First-principles data

When spherocobaltite (CoCO3) is calculated with RPBE, the ΔHf is -0.98 eV atom⁻¹. In the lab, it shows a formation enthalpy of -722.7 kJ/mol, or -1.498 eV/atom (powder, 298 K, tabulated standard enthalpy of formation).
We ran r²SCAN+D4 on Ag4V2O7 in No. 61 and found that its ΔHf is -1.50 eV atom⁻¹.
We ran SCAN on L12 ThRh3 and found that its ΔHf is -0.73 eV atom⁻¹. When it is measured, the formation enthalpy is -321.7 kJ/mol (cubic, 298 K).
When CsDyZnTe3 in Cmcm is calculated with r²SCAN+D4, the ΔHf is -1.30 eV atom⁻¹.
We ran r²SCAN-L on Ba3Ta2Se9 in No. 14 and found that its ΔHf is -1.45 eV atom⁻¹.
We ran r2SCAN on Nd2Te3 in No. 62 and found that its ΔHf is -1.74 eV atom⁻¹. As measured, Nd2Te3 (phase not stated) has a formation enthalpy of -190 kcal/mol, or -1.65 eV/atom (298 K).
We ran r²SCAN+D3 on sperrylite (PtAs2) and found that its ΔHf is -0.61 eV atom⁻¹. Experimentally, PtAs2 (Pa-3) has a formation enthalpy of -175.7 kJ/mol (powder, 298 K, torsion effusion decomposition pressures).
We ran RPBE on Rb3Nb2AsSe11 in Cc and found that its ΔHf is -0.71 eV atom⁻¹.
We ran RPBE on CdMoTeO6 in No. 113 (remark: it relaxed far from the starting structure) and found that its ΔHf is -1.39 eV atom⁻¹.
We ran B3LYP on cubic BAs in F-43m and found that its ΔHf is -0.04 eV atom⁻¹.
We ran r2SCAN on Re2O7 in P212121 and found that its ΔHf is -1.64 eV atom⁻¹. Measurements on it find a formation enthalpy of -296.7 kcal/mol, or -1.43 eV/atom (298 K, recommended mean of two measurements).
When CeN in No. 225 is calculated with PET-OMATPES (a learned potential that was trained on r²SCAN), at its own relaxed structure and not DFT's, the ΔHf is -1.72 eV atom⁻¹. Experiment gives CeN (Fm-3m) a formation enthalpy of -326 kJ/mol, or -1.69 eV/atom (rock salt).